First-principles data

According to DFT-r2SCAN, the (0 0 1) surface plane of B20 CrSi (thickness t = 6.8 Å) (remark: doubtful) has a density of states within about 0.2 eV of the Fermi level of 0.810 states/eV per atom.
According to vdW-DF-C09, a sheet of AlVSe2Te2 in Pm (1 layer) has a density of states within about 0.2 eV of the Fermi level of 0.472 states/eV per atom and a largest spin moment on one atom of 1.080 μB.
At the DFT (LDA) level, a sheet of 4H-SnS2 in P63mc (thickness of 3 layers) (remark: doubtful) shows an electron affinity of 5.6 eV. Experimentally, SnS2 (P-3m1) has an electron affinity of 4.2 eV.
According to DFT-PBE, the (1 0 0) surface plane of IrNiGe2 in Pmn21 (thickness t = 3.6 Å) has a work function of 4.6 eV.
According to MACE-MPA-0+D3(BJ) (machine-learned potential), YGa2Sc9N12 in C2/m has a volume of 11 Å³ per atom.
At the DFT-r2SCAN level, the (11-20) surface plane of ordered Sn1.5Ge0.5C in P3m1 (thickness t = 7.5 Å) shows a theoretical smallest direct gap of 0.432 eV.
At the DFT-PBEsol level, the (100) surface of NbAsP in C2/m (4.0 Å film) (remark: doubtful: it includes the strain energy of another functional's geometry) shows a surface energy of 1.5 J/m².
At the DFT-PBEsol level, Ba2CaPbGe4O12 in I4/mmm shows an energy of mixing from BaCaGe2O6 and BaPbGe2O6 in the P4/mmm structure of 2.502 meV/atom.
At the DFT (LDA) level, V2S2SeTe in P3m1 shows a density of states within about 0.4 eV of the Fermi level of 0.763 states/eV per atom, a spin polarisation near the Fermi level of -11.01 % and a largest spin moment on one atom of 0.734 μB.
At the DFT-PBEsol level, Nb4CoSi in P4/mcc shows a density of states within about 0.4 eV of the Fermi level of 0.902 states/eV per atom.
According to DFT-PBEsol, the (0 0 1) surface plane of FeSi-type RuSi in P213 (thickness t = 9.4 Å) has a work function of 4.7 eV.
At the r²SCAN+rVV10 level, GeBi2Se2Te2 in R3m (remark: doubtful: it includes the strain energy of another functional's geometry) shows an energy of formation of -0.3 eV per atom.
At the DFT-PBEsol level, L12 AgAu3 shows a lattice constant a of 4.074 Å.
At the DFT-PBE level, rock-salt HfN in Fm-3m shows a density of states within about 0.4 eV of the Fermi level of 0.316 states/eV per atom, a shear modulus (Hill average) of 153.2 GPa, a Young's modulus (Hill average) of 385.2 GPa, an elastic constant C11 of 571.3 GPa, an elastic constant C12 of 111.4 GPa and an elastic constant C44 of 116.0 GPa. In the lab, HfN (Fm-3m) shows a shear modulus of 174 GPa (rock salt), a Young's modulus of 420 GPa (ceramic, 298 K, stoichiometric, porosity unknown), a C11 of 679 GPa (295 K, neutron scattering), a C12 of 119 GPa (295 K, neutron scattering) and a C44 of 150 GPa (295 K, neutron scattering).
At the DFT-PBE level, the (0 1 0) surface plane of Zn6SSe5 in Cm (thickness t = 6.0 Å) shows a theoretical band gap of 2.0 eV.
At the DFT-PBEsol level, the (110) surface of chalcopyrite AgAlS2 in I-42d (4.0 Å film) shows a surface energy of 0.4 J/m².